[DFT (PBE)] LaAgTa2O7 in I-4m2, no. 119, +1% uniaxial strain along [110]: a-axis length = 3.933 Å, lattice parameter c = 21.62 Å, mass per unit volume = 7.155 g/cm3, average nearest-neighbor distance ⟨dNN⟩ = 2.054 Å, smallest first-neighbour distance of oxygen = 1.811 Å, longest center-to-vertex distance in the O coordination polyhedron = 2.252 Å
[DFT (PBEsol)] wurtzite InN, -0.5% biaxial strain in the (11-20) plane: a-axis length = 3.530 Å, lattice parameter c = 5.688 Å, mass per unit volume = 6.938 g/cm3, average nearest-neighbor distance ⟨dNN⟩ = 2.153 Å, smallest first-neighbour distance of nitrogen = 2.153 Å, longest center-to-vertex distance in the N coordination polyhedron = 2.161 Å [observed: unstrained InN (P63mc): a = 3.533, c = 5.693 Å (300 K); unstrained InN (wurtzite, P63mc): density = 6810 kg/m³ (300 K)]
[r2SCAN meta-GGA] TaNb3VN5 in R3m, no. 160, at 4 GPa: a-axis length = 3.070 Å, lattice parameter c = 37.54 Å, mass per unit volume = 9.439 g/cm3, average nearest-neighbor distance ⟨dNN⟩ = 2.149 Å, smallest first-neighbour distance of nitrogen = 2.063 Å, longest center-to-vertex distance in the N coordination polyhedron = 2.226 Å
[DFT (PBEsol)] ZrMoN2 in R-3m, no. 166, -1.5% biaxial strain in the (0001) plane: a-axis length = 3.117 Å, lattice parameter c = 15.19 Å, mass per unit volume = 8.389 g/cm3, average nearest-neighbor distance ⟨dNN⟩ = 2.192 Å, smallest first-neighbour distance of molybdenum = 2.184 Å, longest center-to-vertex distance in the Mo coordination polyhedron = 2.184 Å
[DFT (PBEsol)] scheelite HfGeO4, -1.5% biaxial strain in the (001) plane: a-axis length = 4.770 Å, lattice parameter c = 10.57 Å, mass per unit volume = 8.702 g/cm3, average nearest-neighbor distance ⟨dNN⟩ = 1.822 Å, smallest first-neighbour distance of germanium = 1.769 Å, longest center-to-vertex distance in the Ge coordination polyhedron = 1.769 Å [observed: unstrained HfGeO4 (scheelite, I41/a): a = 4.849 Å (X-ray diffraction)]
[DFT (PBE)] Ti3HfCP3 in R3m, no. 160, -1.5% uniaxial strain along [0001]: a-axis length = 3.440 Å, lattice parameter c = 34.30 Å, mass per unit volume = 6.051 g/cm3, average nearest-neighbor distance ⟨dNN⟩ = 2.404 Å, smallest first-neighbour distance of phosphorus = 2.442 Å, longest center-to-vertex distance in the P coordination polyhedron = 2.575 Å
[PBE+U] NaCrSnO4 in Imma: a-axis length = 6.246 Å, unit-cell edge length b = 6.450 Å, lattice parameter c = 8.924 Å
[DFT (PBEsol)] K4SnS4 in P-43m: a-axis length = 6.450 Å, mass per unit volume = 2.496 g/cm3, average nearest-neighbor distance ⟨dNN⟩ = 2.756 Å
[DFT (PBE)] TiAl in P-6m2, no. 187, -1% biaxial strain in the (0001) plane: a-axis length = 2.854 Å, lattice parameter c = 4.673 Å, mass per unit volume = 3.771 g/cm3, average nearest-neighbor distance ⟨dNN⟩ = 2.854 Å, smallest first-neighbour distance of titanium = 2.854 Å, longest center-to-vertex distance in the Ti coordination polyhedron = 2.859 Å [observed: unstrained TiAl (P4/mmm): density = 3.8 g/cm³ (given as specific gravity)]
[DFT-LDA] Li2ClI in R-3m, -2.4% biaxial strain in the (10-10) plane: a-axis length = 3.888 Å, lattice parameter c = 18.17 Å, mass per unit volume = 3.771 g/cm3, average nearest-neighbor distance ⟨dNN⟩ = 2.602 Å, smallest first-neighbour distance of chlorine = 2.535 Å, longest center-to-vertex distance in the Cl coordination polyhedron = 2.664 Å
[DFT (PBE)] MgCuNCl in I-4m2, no. 119: a-axis length = 4.663 Å, lattice parameter c = 10.26 Å, mass per unit volume = 4.090 g/cm3, average nearest-neighbor distance ⟨dNN⟩ = 2.129 Å
[r2SCAN meta-GGA] ordered Ge0.25Si0.75O2 in C2, no. 5: a-axis length = 7.059 Å, unit-cell edge length b = 7.051 Å, lattice parameter c = 6.928 Å, mass per unit volume = 2.744 g/cm3, average nearest-neighbor distance ⟨dNN⟩ = 1.626 Å, β (conventional cell) = 90.22 deg
[DFT (PBE)] BaSb2O6 in P-31m, +2.4% biaxial strain in the (0001) plane: a-axis length = 5.520 Å, lattice parameter c = 5.721 Å, mass per unit volume = 5.245 g/cm3, average nearest-neighbor distance ⟨dNN⟩ = 2.126 Å, smallest first-neighbour distance of barium = 2.758 Å, longest center-to-vertex distance in the Ba coordination polyhedron = 2.758 Å [observed: unstrained BaSb2O6 (P-31m): a = 5.304, c = 5.76 Å (lower of two quoted experimental values)]
[r2SCAN meta-GGA] ordered Cd0.2Hg0.2Zn0.6S in R3m, no. 160, +1.6% biaxial strain in the (0001) plane: a-axis length = 3.995 Å, lattice parameter c = 48.50 Å, mass per unit volume = 4.975 g/cm3, average nearest-neighbor distance ⟨dNN⟩ = 2.394 Å, smallest first-neighbour distance of cadmium = 2.509 Å, longest center-to-vertex distance in the Cd coordination polyhedron = 2.525 Å
[DFT (PBEsol)] ordered InTe0.5Se0.25S0.25 in Fmm2, no. 42, at 4 GPa: a-axis length = 6.850 Å, unit-cell edge length b = 10.88 Å, lattice parameter c = 10.71 Å, mass per unit volume = 6.872 g/cm3, average nearest-neighbor distance ⟨dNN⟩ = 2.775 Å, smallest first-neighbour distance of indium = 2.504 Å
[DFT (PBEsol)] Ti4HfCN4 in R3m, -0.75% biaxial strain in the (0001) plane: a-axis length = 3.015 Å, lattice parameter c = 37.24 Å, mass per unit volume = 7.443 g/cm3, average nearest-neighbor distance ⟨dNN⟩ = 2.127 Å, smallest first-neighbour distance of hafnium = 2.185 Å, longest center-to-vertex distance in the Hf coordination polyhedron = 2.192 Å
[DFT-LDA] Zn6WO8 in Fm-3m, at 2 GPa: a-axis length = 8.513 Å, mass per unit volume = 7.580 g/cm3, average nearest-neighbor distance ⟨dNN⟩ = 2.060 Å, smallest first-neighbour distance of zinc = 2.128 Å, longest center-to-vertex distance in the Zn coordination polyhedron = 2.133 Å, relative volume change = -1.411 %
[DFT (PBE)] Fe6BC in Pmc21, no. 26: a-axis length = 6.633 Å, unit-cell edge length b = 4.437 Å, lattice parameter c = 5.214 Å
[DFT (PBE)] CuPd2AuSn2 in P-3m1, no. 164: a-axis length = 4.678 Å, lattice parameter c = 5.599 Å, mass per unit volume = 11.12 g/cm3, average nearest-neighbor distance ⟨dNN⟩ = 2.745 Å
[DFT (PBEsol)] FeB-type TiSi in Pnma: a-axis length = 6.459 Å, unit-cell edge length b = 3.624 Å, lattice parameter c = 4.967 Å, mass per unit volume = 4.339 g/cm3, average nearest-neighbor distance ⟨dNN⟩ = 2.469 Å [observed: a = 6.55, b = 3.64, c = 4.99 Å (published cell of synthetic TiSi, on the paper's own axes), density = 4.21 g/cm³ (X-ray)]
[DFT (PBE)] LaYCr2O6 in R3: a-axis length = 5.503 Å, lattice parameter c = 13.27 Å, mass per unit volume = 6.124 g/cm3, average nearest-neighbor distance ⟨dNN⟩ = 2.048 Å, smallest first-neighbour distance of chromium = 1.976 Å, longest center-to-vertex distance in the Cr coordination polyhedron = 2.003 Å
[DFT (PBE)] Zr6CoGa2 in P-62m, no. 189: a-axis length = 7.843 Å, lattice parameter c = 3.363 Å, mass per unit volume = 6.913 g/cm3, average nearest-neighbor distance ⟨dNN⟩ = 2.769 Å
[DFT (PBEsol)] Sc3BiO6 in R3, no. 146, R3 order with 50% unlike pairs: a-axis length = 5.499 Å, lattice parameter c = 14.35 Å, mass per unit volume = 5.830 g/cm3, average nearest-neighbor distance ⟨dNN⟩ = 2.092 Å
[DFT (PBE)] La2FeAlO6 in C2/m: a-axis length = 9.542 Å, unit-cell edge length b = 5.497 Å, lattice parameter c = 5.549 Å, mass per unit volume = 6.388 g/cm3, average nearest-neighbor distance ⟨dNN⟩ = 2.032 Å, β (conventional cell) = 125.4 deg
[DFT-LDA] Cs2Pb2Cl3Br3 in Cm, -1.6% biaxial strain in the (100) plane: a-axis length = 8.230 Å, unit-cell edge length b = 7.824 Å, lattice parameter c = 11.15 Å, mass per unit volume = 4.749 g/cm3, average nearest-neighbor distance ⟨dNN⟩ = 2.968 Å, smallest first-neighbour distance of chlorine = 2.726 Å
[DFT (PBEsol)] ordered LiTa0.5Nb0.5O3 in Amm2, no. 38, at 5 GPa: a-axis length = 5.613 Å, unit-cell edge length b = 6.422 Å, lattice parameter c = 7.248 Å, mass per unit volume = 4.877 g/cm3, average nearest-neighbor distance ⟨dNN⟩ = 1.871 Å, smallest first-neighbour distance of niobium = 1.765 Å
[PBE+U] Gd5Ru3Zn2 in I213, no. 199: a-axis length = 9.682 Å
[r2SCAN meta-GGA] ordered SrHf0.5Ti0.5O3 in Pmm2, no. 25, +3% biaxial strain in the (010) plane: a-axis length = 4.147 Å, unit-cell edge length b = 7.837 Å, lattice parameter c = 4.179 Å, mass per unit volume = 6.084 g/cm3, average nearest-neighbor distance ⟨dNN⟩ = 2.100 Å, smallest first-neighbour distance of titanium = 1.814 Å
[DFT (PBE)] ordered MnS0.5Se0.5 in R-3m, no. 166, spins ferromagnetic: a-axis length = 3.689 Å, lattice parameter c = 18.16 Å, mass per unit volume = 5.142 g/cm3, average nearest-neighbor distance ⟨dNN⟩ = 2.585 Å
[r2SCAN meta-GGA] Rb2Sn2H5Br in P4/mmm, no. 123, at 1 GPa: a-axis length = 4.488 Å, lattice parameter c = 10.30 Å, mass per unit volume = 3.949 g/cm3, average nearest-neighbor distance ⟨dNN⟩ = 2.433 Å
[DFT (PBEsol)] ordered GeZr0.5Ti0.5O3 in R3m, no. 160, +1.2% uniaxial strain along [0001]: a-axis length = 5.619 Å, lattice parameter c = 14.43 Å, mass per unit volume = 4.801 g/cm3, average nearest-neighbor distance ⟨dNN⟩ = 1.944 Å, smallest first-neighbour distance of zirconium = 1.983 Å, longest center-to-vertex distance in the Zr coordination polyhedron = 2.239 Å
[DFT (PBEsol)] yavapaiite-type BaMoP2O8, -2% uniaxial strain along [001]: a-axis length = 8.423 Å, unit-cell edge length b = 5.304 Å, lattice parameter c = 7.612 Å, mass per unit volume = 4.142 g/cm3, average nearest-neighbor distance ⟨dNN⟩ = 1.677 Å, smallest first-neighbour distance of barium = 2.759 Å [observed: BaMoP2O8 (C2/m): a = 8.211, b = 5.276, c = 7.816 Å (diffraction structure refinement, on the paper's own axes)]